Simulation summary

orthorhombic potassium metavanadate (Pbcm) by PBE+U → volume 17.0 Å³ per atom; vs experiment: volume = 15.87 Å³/atom (diffraction)
Ba2SbI (P3m1) by PBEsol+D3(BJ) → volume 48.0 Å³ per atom
Na3BS3 (C2/c), +4.5% shear strain between [001] and [010] by DFT (PBEsol) → lowest optical phonon at the zone centre (negative if imaginary) 24.72 cm⁻¹, mean electronic relative permittivity 3.811, long-wavelength refractive index (mean over directions) 1.952
rutile iridium oxide, -3% uniaxial deformation along [001] by DFT (PBEsol) → volume 10.4 Å³ per atom; vs experiment: unstrained IrO2 (P42/mnm): volume = 10.68 Å³/atom (diffraction)